First-principles data

rhombohedral ZnInPSe [No. 160], start: r²SCAN / G₀W₀@r2SCAN / minimum direct gap from r²SCAN-based G₀W₀: 1.88 eV / lowest direct bandgap relative to the fundamental bandgap (one-shot GW from r2SCAN): 0.00 eV
thortveitite-type In2Ge2O7 [C2/m], start: r²SCAN / G₀W₀@r2SCAN / minimum direct gap from r²SCAN-based G₀W₀: 4.57 eV / lowest direct bandgap relative to the fundamental bandgap (one-shot GW from r2SCAN): 0.00 eV [experiment: band gap 4.43 eV]
Ti2SnO6 [P-31m], start: r²SCAN / G₀W₀@r2SCAN / minimum direct gap from r²SCAN-based G₀W₀: 4.18 eV / lowest direct bandgap relative to the fundamental bandgap (one-shot GW from r2SCAN): 0.49 eV
tetragonal MgHfN$_{2}$ [No. 141], start: r²SCAN / G₀W₀@r2SCAN / minimum direct gap from r²SCAN-based G₀W₀: 1.94 eV / lowest direct bandgap relative to the fundamental bandgap (one-shot GW from r2SCAN): 0.00 eV
tetragonal MgHgSn$_{2}$P$_{4}$ [No. 82], start: r²SCAN / G₀W₀@r2SCAN / minimum direct gap from r²SCAN-based G₀W₀: 1.38 eV / lowest direct bandgap relative to the fundamental bandgap (one-shot GW from r2SCAN): 0.00 eV
PbHfS3 [Pnma], start: r²SCAN / G₀W₀@r2SCAN / minimum direct gap from r²SCAN-based G₀W₀: 2.07 eV / lowest direct bandgap relative to the fundamental bandgap (one-shot GW from r2SCAN): 0.02 eV
hexagonal gallium(III) sulfide, start: r²SCAN / G₀W₀@r2SCAN / minimum direct gap from r²SCAN-based G₀W₀: 3.37 eV / lowest direct bandgap relative to the fundamental bandgap (one-shot GW from r2SCAN): 0.00 eV [experiment: Ga2S3 (monoclinic, Cc): band gap 3.05 eV (single crystal, 300 K, thermoreflectance)]
RbDyCdSe3 [Cmcm], start: r²SCAN / G₀W₀@r2SCAN (remark: 4f levels left out) / minimum direct gap from r²SCAN-based G₀W₀: 3.58 eV / lowest direct bandgap relative to the fundamental bandgap (one-shot GW from r2SCAN): 0.00 eV